First-principles data

At the r2SCAN level, Ti5Cu3 in Im-3m shows a longitudinal speed of sound in a polycrystal of 5.120 km/s, a transverse speed of sound in a polycrystal of 1.805 km/s and an elastic Debye temperature of 248.9 K. According to r2SCAN, PtNi3 in R-3m has a longitudinal speed of sound in a polycrystal of 5.160 km/s, a transverse speed of sound in a polycrystal of 2.664 km/s and an elastic Debye temperature of 388.9 K. According to PBEsol, zirconium(IV) selenide in Fd-3m has a longitudinal speed of sound in a polycrystal of 3.508 km/s, a transverse speed of sound in a polycrystal of 2.052 km/s and an elastic Debye temperature of 231.9 K. At the PBEsol level, Hf3ZrTi4As4 in Amm2 shows a longitudinal speed of sound in a polycrystal of 5.272 km/s, a transverse speed of sound in a polycrystal of 2.877 km/s and an elastic Debye temperature of 372.1 K. According to PET-OMat-S (machine-learned potential), antifluorite Mg2Ge in Fm-3m has a longitudinal speed of sound in a polycrystal of 5.731 km/s, a transverse speed of sound in a polycrystal of 3.482 km/s and an elastic Debye temperature of 409.0 K. Experiment gives Mg2Ge (Fm-3m) a Debye temperature of 492 K (from elastic constants measured by sound velocities at 80-300 K). According to PBEsol, FeRh2Co in I-4m2 has a longitudinal speed of sound in a polycrystal of 5.878 km/s, a transverse speed of sound in a polycrystal of 3.250 km/s and an elastic Debye temperature of 467.9 K. According to PBEsol, Ga4Ge2SeS in I-4 has a longitudinal speed of sound in a polycrystal of 4.658 km/s, a transverse speed of sound in a polycrystal of 2.595 km/s and an elastic Debye temperature of 302.4 K. According to PBEsol, Nb2Pt2Ag5Pd3 in Cm has a longitudinal speed of sound in a polycrystal of 4.555 km/s, a transverse speed of sound in a polycrystal of 2.200 km/s and an elastic Debye temperature of 293.6 K. At the HSE06 level, W3TaMo2Al2 in Pmm2 shows a longitudinal speed of sound in a polycrystal of 5.784 km/s, a transverse speed of sound in a polycrystal of 3.284 km/s and an elastic Debye temperature of 436.4 K. At the r2SCAN level, antiperovskite Sr3NSb in Pm-3m shows a longitudinal speed of sound in a polycrystal of 4.727 km/s, a transverse speed of sound in a polycrystal of 2.965 km/s and an elastic Debye temperature of 319.9 K. According to PET-OMat-S (machine-learned potential), Mg2ScPd in F-43m has a longitudinal speed of sound in a polycrystal of 4.612 km/s, a transverse speed of sound in a polycrystal of 2.084 km/s and an elastic Debye temperature of 262.3 K. According to PBEsol, Ir4Bi3AsS4 in R3 has a longitudinal speed of sound in a polycrystal of 4.699 km/s, a transverse speed of sound in a polycrystal of 2.648 km/s and an elastic Debye temperature of 331.7 K. At the PBEsol level, Ti4Pt2Si3Ge in Amm2 shows a longitudinal speed of sound in a polycrystal of 6.100 km/s, a transverse speed of sound in a polycrystal of 3.454 km/s and an elastic Debye temperature of 466.7 K. According to SevenNet-l3i5 (machine-learned potential), HfNiGe in F-43m has a longitudinal speed of sound in a polycrystal of 4.286 km/s, a transverse speed of sound in a polycrystal of 1.920 km/s and an elastic Debye temperature of 250.7 K. At the PBEsol level, Zr8GaCo3 in P422 shows a longitudinal speed of sound in a polycrystal of 4.560 km/s, a transverse speed of sound in a polycrystal of 1.744 km/s and an elastic Debye temperature of 224.3 K. At the PBEsol level, Rh2CoAl in P3m1 shows a longitudinal speed of sound in a polycrystal of 6.293 km/s, a transverse speed of sound in a polycrystal of 3.506 km/s and an elastic Debye temperature of 497.7 K.